## LaGeSe3 (No. 14)
r2SCAN+rVV10 results
calculated direct gap Eg^dir: 0.55 eV

## defect chalcopyrite ZnAl2Te4
DFT-HSE06 results
calculated direct gap Eg^dir: 2.56 eV

## SnSe (No. 63)
DFT-HSE06 results
calculated direct gap Eg^dir: 0.76 eV
calculated Eg^SOC: 0.63 eV
observed: SnSe (orthorhombic (GeS-type, Pnma)): smallest direct gap = 1.07 eV (single crystal, 20 K, photoreflectance); SnSe (orthorhombic layered, Pnma): band gap = 0.98 eV (80 K, optical absorption)

## CdBeTe2 (No. 33)
DFT-HSE06 results
calculated direct gap Eg^dir: 2.73 eV
calculated Eg^SOC: 2.41 eV

## CsNbO3 (Pbcm)
DFT-HSE06 results
calculated direct gap Eg^dir: 5.62 eV
calculated Eg^SOC: 5.61 eV

## Lu4Zr3O12 (P-1)
DFT-HSE06 results
calculated direct gap Eg^dir: 5.96 eV
calculated Eg^SOC: 5.82 eV

## K5Au3Hf4O12 (No. 12)
DFT-HSE06 results
calculated direct gap Eg^dir: 3.33 eV
calculated Eg^SOC: 3.19 eV

## Sr2TiGeO6 (Fm-3m)
DFT-HSE06 results
calculated direct gap Eg^dir: 4.46 eV
calculated Eg^SOC: 4.45 eV
crystallographic density Dx: 5.73 g/cm3
energy above the convex hull of competing phases: 32 meV atom⁻¹